Computed values

PBE gives zinc-blende SiGe ((001) in-plane biaxial strain of -0.75%) (remark: without LO-TO splitting) a maximum zone-center phonon frequency (no LO-TO splitting) of 404 1/cm. Experiment gives Si0.5Ge0.5 (diamond-type random alloy, Fd-3m) a highest zone-centre phonon of 490 cm⁻¹ (film, 300 K, Raman scattering).
r2SCAN gives VFeP (F-43m) (remark: without LO-TO splitting) a maximum zone-center phonon frequency (no LO-TO splitting) of 372 1/cm.
PBE predicts that rock-salt AgCl (remark: without LO-TO splitting) has a maximum zone-center phonon frequency (no LO-TO splitting) of 99 1/cm. In the lab, it shows a highest zone-centre phonon of 119 cm⁻¹ (25 K, far-infrared reflection).
SevenNet-0 (machine-learned potential) gives Sn3Y (Fm-3m) (fixed YCd3 cell) (remark: without LO-TO splitting) a maximum zone-center phonon frequency (no LO-TO splitting) of 107 1/cm.